First-principles data

1. PdTi [Pm-3m, no. 221], under 16 GPa: BEEF-vdW cell volume per atom 14.8 A^3/atom; vs experiment: PdTi (Pm-3m) at ambient pressure: volume 16.08 Å³/atom (diffraction)
2. SrIrGaO6 [P312, no. 149]: DFT-PBEsol cell volume per atom 13.7 A^3/atom
3. B1 cadmium oxide, -1.6% (001) biaxial strain: PET-OMat-S (machine-learned potential) cell volume per atom 13.5 A^3/atom; vs experiment: unstrained CdO (Fm-3m): volume 12.95 Å³/atom (diffraction)
4. Cu4FeSi2S7 [C2]: DFT-PBEsol (remark: not the ground state) cell volume per atom 17.1 A^3/atom